formula  symmetry  system  functional  remark  result  experiment
NbFeIrNi  Pmmm  -3% biaxial strain in the (001) plane  DFT-PBEsol  doubtful  magnetocrystalline anisotropy energy (MAE, easy axis positive) 0.075 meV per atom; MAE density (easy axis if positive) 0.957 MJ/m³  -
Y2FeAu  P4/mmm  +1.5% biaxial strain in the (001) plane, other dimensions held  DFT-PBEsol  doubtful  magnetocrystalline anisotropy energy (MAE, easy axis positive) -0.193 meV per atom; MAE density (easy axis if positive) -1.482 MJ/m³; strain energy 3.710 meV per atom  -
Fe₃TlCd₂  P4/mmm  -  DFT-PBEsol  doubtful  magnetocrystalline anisotropy energy (MAE, easy axis positive) -0.399 meV per atom; MAE density (easy axis if positive) -4.008 MJ/m³  -
ScMnPt2  P4/mmm  -  WC  doubtful  magnetocrystalline anisotropy energy (MAE, easy axis positive) 0.380 meV per atom; MAE density (easy axis if positive) 3.936 MJ/m³  -
FeIr₂Zn  P4/mmm  +2% biaxial strain in the (001) plane  DFT-PBEsol  doubtful  magnetocrystalline anisotropy energy (MAE, easy axis positive) -0.474 meV per atom; MAE density (easy axis if positive) -5.718 MJ/m³  -
Mn4CoPtNi4  P4/m  -  DFT-PBEsol  not the ground state; doubtful  magnetocrystalline anisotropy energy (MAE, easy axis positive) -0.045 meV per atom; MAE density (easy axis if positive) -0.626 MJ/m³  -
MnPt₂Al  Cmmm  -  DFT-PBEsol  not the ground state; doubtful  magnetocrystalline anisotropy energy (MAE, easy axis positive) -0.008 meV per atom; MAE density (easy axis if positive) -0.088 MJ/m³  -
CoNi  Pmma  at 20 GPa  DFT (LDA)  doubtful  magnetocrystalline anisotropy energy (MAE, easy axis positive) -0.007 meV per atom; MAE density (easy axis if positive) -0.118 MJ/m³  Co0.5Ni0.5 (alloy, Fm-3m) at ambient pressure: magnetic anisotropy constant = -0.0108 MJ/m³ (293 K, K1; composition in %)
W₂FeB₂  P4/mbm  +1% uniaxial strain along [001]  DFT-PBEsol  doubtful  magnetocrystalline anisotropy energy (MAE, easy axis positive) 0.108 meV per atom; MAE density (easy axis if positive) 1.669 MJ/m³  -
CoPt₂Cu₃  Pmmm  +1% biaxial strain in the (001) plane  DFT-PBEsol  doubtful  magnetocrystalline anisotropy energy (MAE, easy axis positive) 0.023 meV per atom; MAE density (easy axis if positive) 0.288 MJ/m³  -
LuCo₂As₂  I4/mmm  -  DFT-PBEsol  doubtful  magnetocrystalline anisotropy energy (MAE, easy axis positive) 0.109 meV per atom  -
CoPt₅  P4/mmm  on the lattice of CoAu5  DFT-PBEsol  doubtful  magnetocrystalline anisotropy energy (MAE, easy axis positive) -0.005 meV per atom; MAE density (easy axis if positive) -0.051 MJ/m³  -
FePt₂Zn  P4/mmm  -  DFT-PBEsol  doubtful  magnetocrystalline anisotropy energy (MAE, easy axis positive) 0.070 meV per atom; MAE density (easy axis if positive) 0.819 MJ/m³; orbital magnetic moment of the most magnetic element 0.066 μB  -
L12 FePt₃  Pm3̄m  -0.8% biaxial strain in the (001) plane  DFT-PBEsol  not the ground state; doubtful  magnetocrystalline anisotropy energy (MAE, easy axis positive) 0.127 meV per atom; orbital magnetic moment of the most magnetic element 0.079 μB  -
CrAu₃  Pm3̄m  +1% biaxial strain in the (001) plane  DFT-PBEsol  doubtful  magnetocrystalline anisotropy energy (MAE, easy axis positive) -0.050 meV per atom; MAE density (easy axis if positive) -0.481 MJ/m³  -
Fe4IrRhSi2  P-4m2  -  DFT-PBEsol  doubtful  magnetocrystalline anisotropy energy (MAE, easy axis positive) 0.017 meV per atom; MAE density (easy axis if positive) 0.230 MJ/m³  -
CaCoSb₂  P4/nmm  at 2 GPa  DFT-PBEsol  doubtful: the k-mesh, or the interpolation on it, may be too coarse  magnetocrystalline anisotropy energy (MAE, easy axis positive) 0.006 meV per atom; MAE density (easy axis if positive) 0.045 MJ/m³  -
MnPtGe  P6₃/mmc  -  DFT (LDA)  doubtful  magnetocrystalline anisotropy energy (MAE, easy axis positive) 0.619 meV per atom; MAE density (easy axis if positive) 7.139 MJ/m³  -
MnCoZn₂  I4/mmm  at 3 GPa  DFT-PBEsol  doubtful  magnetocrystalline anisotropy energy (MAE, easy axis positive) 0.091 meV per atom; MAE density (easy axis if positive) 1.209 MJ/m³  -
PtPd₃Ni₄  I4/mmm  -  DFT-PBEsol  doubtful  magnetocrystalline anisotropy energy (MAE, easy axis positive) 0.132 meV per atom; MAE density (easy axis if positive) 1.674 MJ/m³  -
fct CoPt  -  -  DFT (LDA)  doubtful  magnetocrystalline anisotropy energy (MAE, easy axis positive) 1.035 meV per atom; MAE density (easy axis if positive) 13.19 MJ/m³  magnetic anisotropy constant = 4.9 MJ/m³
CrCu₅  Cmmm  -  DFT-PBEsol  doubtful  magnetocrystalline anisotropy energy (MAE, easy axis positive) -0.011 meV per atom; MAE density (easy axis if positive) -0.144 MJ/m³  -
Hf2MnCo3  R-3m  -1.5% biaxial strain in the (0001) plane, other dimensions held  DFT (LDA)  doubtful  magnetocrystalline anisotropy energy (MAE, easy axis positive) -0.149 meV per atom; MAE density (easy axis if positive) -1.923 MJ/m³; orbital magnetic moment of the most magnetic element -0.008 μB; strain energy 8.973 meV per atom; mean in-plane stress (negative in compression) -7.848 GPa  -
Ir₂RhCo₄Ni  P4/mmm  -  rVV10  doubtful: the result may have an error that comes from the set-up or the analysis  magnetocrystalline anisotropy energy (MAE, easy axis positive) -0.208 meV per atom; MAE density (easy axis if positive) -2.654 MJ/m³  -
CoPt2Cu2  P-3m1  +2.4% uniaxial strain along [0001]  DFT-PBEsol  doubtful  magnetocrystalline anisotropy energy (MAE, easy axis positive) 0.000 meV per atom; MAE density (easy axis if positive) -0.001 MJ/m³  -
MnPtCu₂  P4/mmm  at 10 GPa  DFT-PBEsol  doubtful  magnetocrystalline anisotropy energy (MAE, easy axis positive) -0.305 meV per atom; MAE density (easy axis if positive) -3.974 MJ/m³  -
Pd6NiBi  P4/mmm  +2% uniaxial strain along [001]  DFT-PBEsol  doubtful  magnetocrystalline anisotropy energy (MAE, easy axis positive) -0.053 meV per atom  -
CrPt6Pb  P4/mmm  -  DFT-PBEsol  doubtful  magnetocrystalline anisotropy energy (MAE, easy axis positive) 0.524 meV per atom; MAE density (easy axis if positive) 5.367 MJ/m³  -
Fe4PtPdNi2  Cmmm  at 5 GPa  DFT (LDA)  doubtful  magnetocrystalline anisotropy energy (MAE, easy axis positive) -0.044 meV per atom; MAE density (easy axis if positive) -0.617 MJ/m³  -
FePdS₂  P6̄m2  -1% uniaxial strain along [0001]  DFT-PBEsol  doubtful  magnetocrystalline anisotropy energy (MAE, easy axis positive) -0.044 meV per atom; MAE density (easy axis if positive) -0.482 MJ/m³; tension-positive uniaxial stress -3.418 GPa  -
Fe₂WCSn  P4/mmm  +2% biaxial strain in the (001) plane  DFT (LDA)  doubtful  magnetocrystalline anisotropy energy (MAE, easy axis positive) 0.091 meV per atom; MAE density (easy axis if positive) 1.161 MJ/m³  -
RuCo4Ni  P3m1  -  DFT-PBEsol  doubtful  magnetocrystalline anisotropy energy (MAE, easy axis positive) -0.049 meV per atom; MAE density (easy axis if positive) -0.712 MJ/m³  -